According to optB88-vdW, ordered Na0.75Li0.25HSe [P1] (remark: doubtful) has a direction-averaged hole mass mh (harmonic mean) of 1.077 m₀.
At the LDA level, Ca6S5Se [C2/m] (under uniaxial strain of -1% in the [100] direction) shows an E_strained − E_unstrained of 0.682 meV per atom and a uniaxial stress σ (positive in tension) of -0.984 GPa.
According to HSE06, YCoSi [P4/nmm] (remark: doubtful: it relaxed to a cell whose proportions differ from the given one's by over 8%) has a net spin moment of 0.59 μB/atom.
According to PET-OMat-S+D3(BJ) (machine-learned potential), 3R-WS2 [R3m] (at 1.5 GPa) has an atomic volume of 17.1 Å³/atom. When WS2 (R3m) at ambient pressure is measured, the volume is 17.74 Å³/atom (diffraction).
At the PBEsol level, ordered Si0.5Ge0.5 [P-6m2] (strained +3.6% in shear between [0001] and [11-20]) (remark: without LO-TO splitting) shows a highest Γ-point phonon frequency of 460 cm⁻¹. In the lab, Si0.5Ge0.5 (diamond-type random alloy, Fd-3m) shows a highest zone-centre phonon of 490 cm⁻¹ (film, 300 K, Raman scattering).
At the r²SCAN+D3(BJ) level, tetradymite-type Bi2Se2Te (+1.5% isotropic strain within the (0001) plane) shows a strain perpendicular to the (0001) plane of -1.709 %.
At the r²SCAN level, Cs4Br2IClF4 [Amm2] shows a highest Γ-point phonon frequency of the simulation cell of 337.4 cm⁻¹ and a formation energy referenced to the I4mm phases of Cs2BrClF2 and Cs2BrIF2 of 5.602 meV per atom.
According to HSEsol, IrTaV2 [P42/mmc] has a density of states within about 0.2 eV of the Fermi energy of 0.376 states/eV per atom.
According to PBEsol, Al3NiIr2Ti3 [P-62m] has a C33 of 264.1 GPa, a C44 of 104.8 GPa, a Voigt-Reuss-Hill Poisson ratio ν_VRH of 0.287, a polycrystalline longitudinal sound velocity of 5.980 km s⁻¹, a shear sound speed (polycrystalline) of 3.266 km s⁻¹ and a θD from elastic constants of 444.7 K.
At the r²SCAN level, Mg3CuNi2 [P-3m1] shows a heat of formation of -0.06 eV atom⁻¹.
At the r²SCAN level, Ba2PdGe [R3m] shows a computed energy band gap of 0.00 eV.
According to HSE12s, ScIn2Al [P4/mmm] (on the lattice of YIn2Al) has a lowest zone-center optical phonon frequency (negative if imaginary) of 73.87 cm⁻¹.